According to r2SCAN meta-GGA, Na$_2$YBiTe$_4$ (P2/m, no. 10) has a volume per atom of 32 Å^3/atom.
According to r²SCAN+rVV10, NiIr3Co4 (C222) has a volume per atom of 12 Å^3/atom.
At the optB86b-vdW level, MnCo (Pmma, no. 51) (under 8 GPa) shows a volume per atom of 10 Å^3/atom.
According to r²SCAN+D3(BJ), Na$_2$RbRhCl$_6$ (R3, no. 146) has a volume per atom of 26 Å^3/atom.
At the MACE-MPA-0 (machine-learned potential) level, Rh$_4$Ni (I4/m, no. 87) (under 2.5 GPa) shows a volume per atom of 14 Å^3/atom.
According to r2SCAN meta-GGA, ordered Mg$_{0.25}$Hg$_{0.25}$Zn$_{0.5}$S (R3m, no. 160) ((0001)-plane biaxial strain: -2.4%) has a volume per atom of 21 Å^3/atom.
At the r2SCAN meta-GGA level, VRh7 (Fm-3m) shows a volume per atom of 14 Å^3/atom.
According to HSE06 hybrid DFT, NaNb3O8 (C2/c) has a volume per atom of 12 Å^3/atom. Experiment gives NaNb3O8 (Pmmn) a volume of 14.05 Å³/atom (diffraction).
According to PET-OMAD-S (machine-learned potential), Na4CaSb2 (R-3m) has a volume per atom of 28 Å^3/atom.
At the DFT (PBEsol) level, ordered Zn$_{0.5}$Cd$_{0.5}$Se (Cmmm, no. 65) shows a volume per atom of 26 Å^3/atom.
According to r2SCAN meta-GGA, ordered Cs$_{0.5}$K$_{0.5}$Br$_{0.5}$I$_{0.5}$ (R3m, no. 160) (+2% strain applied along the [0001] axis) has a volume per atom of 47 Å^3/atom.
According to PET-OMat-S (machine-learned potential), NiAgIn (F-43m, no. 216) has a volume per atom of 19 Å^3/atom.
At the HSE06 hybrid DFT level, ScAgCuGa (F-43m, no. 216) shows a volume per atom of 16 Å^3/atom.
According to PET-OMat-S (machine-learned potential), Zr$_4$Ge$_2$CN (P-3m1, no. 164) has a volume per atom of 16 Å^3/atom.
At the r2SCAN meta-GGA level, SrHgF$_4$ (P4/mmm, no. 123) shows a volume per atom of 15 Å^3/atom.
At the HSE06 hybrid DFT level, ordered Cd$_{0.25}$Zn$_{0.75}$Se$_{0.5}$Te$_{0.5}$ (Cm, no. 8) ((001)-plane biaxial strain: +1.2%) shows a volume per atom of 28 Å^3/atom.
At the DFT (PBEsol) level, Zr$_6$CuAg (Pm-3, no. 200) shows a volume per atom of 20 Å^3/atom.
At the DFT (PBEsol) level, RaMgPH (P3m1, no. 156) ((0001)-plane biaxial strain: -0.5%) shows a volume per atom of 22 Å^3/atom.
At the MACE-MPA-0+D3(BJ) (machine-learned potential) level, Na$_2$H$_6$PtO$_6$ (P-3, no. 147) shows a volume per atom of 9 Å^3/atom. Experiment gives it a volume of 9.33 Å³/atom (diffraction).
According to PET-MAD-S 1.6 (machine-learned potential), Sn2Pb3Si3 (Cmm2) has a volume per atom of 31 Å^3/atom.
According to r2SCAN meta-GGA, Sc$_2$AsTe (P6$_3$/mmc, no. 194) ((0001)-plane biaxial strain: -3%) has a volume per atom of 22 Å^3/atom.
At the PET-OMat-S (machine-learned potential) level, chalcopyrite ZnSiN$_2$ ((110)-plane biaxial strain: -2%) shows a volume per atom of 10 Å^3/atom.
At the r2SCAN meta-GGA level, Cu2ZnIn2Se5 (Cm) shows a volume per atom of 24 Å^3/atom.
According to DFT (PBEsol), RbNaCdS$_2$ (I-4m2, no. 119) has a volume per atom of 26 Å^3/atom.